{"compound": "Ti2ZnN", "space_group": "R-3m, No. 166", "method": "r²SCAN", "cell parameter a [Å]": 2.998, "c-axis lattice parameter [Å]": 19.98, "density ρ [g/cm^3]": 5.608, "mean nearest-neighbour distance [Å]": 2.254, "distance from titanium to the closest atom in its first coordination shell [Å]": 2.075, "distance from Ti to its farthest first-shell neighbor [Å]": 2.075}
{"compound": "V2Fe2Co3", "space_group": "R3m", "method": "r²SCAN", "N(E) within ~0.2 eV of E_F [states/eV per atom]": 0.992, "spin polarization near the Fermi level [%]": -31.63, "largest on-site spin moment [μB]": 2.922}
{"compound": "Mo4SeTe7", "space_group": "P3m1", "system": "-1.2% biaxial strain in the (0001) plane", "method": "LDA", "average volume per atom [A^3/atom]": 23}
{"compound": "C4H12Br6O4Ta2", "space_group": "P-1, No. 2", "method": "HSE06+D3", "cell parameter a [Å]": 6.647, "lattice parameter b [Å]": 7.257, "c-axis lattice parameter [Å]": 9.511, "density ρ [g/cm^3]": 3.720, "mean nearest-neighbour distance [Å]": 1.492, "experimental value": "a = 6.51, b = 7.174, c = 9.206 Å (100 K, X-ray diffraction, on the paper's own axes)"}
{"compound": "RuCu3Al3", "space_group": "R3m, No. 160", "method": "vdW-DF", "N(E) within ~0.2 eV of E_F [states/eV per atom]": 0.506}
{"compound": "FePtPdCu", "space_group": "I-4m2, No. 119", "method": "LDA", "magnetic moment per atom [μ_B/atom]": 0.9}
{"compound": "NiAu2Sn4", "space_group": "C2/m, No. 12", "method": "BEEF-vdW", "N(E) within ~0.2 eV of E_F [states/eV per atom]": 0.389}
{"compound": "In2SnGeGa2Se6", "space_group": "Amm2, No. 38", "method": "HSE", "ΔE_f [eV atom⁻¹]": -0.3}
{"compound": "CaO2", "space_group": "I41/amd, No. 141", "method": "GGA-PBEsol", "remark": "doubtful", "N(E) within ~0.2 eV of E_F [states/eV per atom]": 0.281}
{"compound": "Sn2P3O10", "space_group": "Cm, No. 8", "method": "TPSS", "remark": "doubtful: the average over energy may be far from the value at the Fermi level itself, and can even change the other way", "N(E) within ~0.4 eV of E_F [states/eV per atom]": 0.228}
{"compound": "AlTi2NbN4", "space_group": "R3m", "system": "on the lattice of CrTi2NbN4", "method": "GGA-PBEsol", "calculated electronic band gap [eV]": 0.0}
{"compound": "Ba2SbTaO6", "space_group": "R-3, No. 148", "system": "pressure: 6 GPa", "method": "r²SCAN", "cell parameter a [Å]": 5.962, "c-axis lattice parameter [Å]": 14.37, "density ρ [g/cm^3]": 7.585, "mean nearest-neighbour distance [Å]": 2.154, "average distance from the Sb site to its 6 nearest neighbors [Å]": 2.247}
{"compound": "Ti2Ag", "space_group": "I4/mmm", "method": "LDA", "N(E) within ~0.2 eV of E_F [states/eV per atom]": 0.751, "mean Fermi speed [10⁵ m/s]": 3.118}
{"compound": "ordered In0.25Ga0.75P", "space_group": "P3m1, No. 156", "method": "GLLB-SC", "calculated minimum direct band gap [eV]": 1.669}
{"compound": "Ni2InSn2", "space_group": "P3m1", "method": "OFR2", "ΔE_f [eV atom⁻¹]": -0.1}
{"compound": "Pb5SnZnTe7", "space_group": "R3m, No. 160", "method": "HSE", "calculated electronic band gap [eV]": 0.6}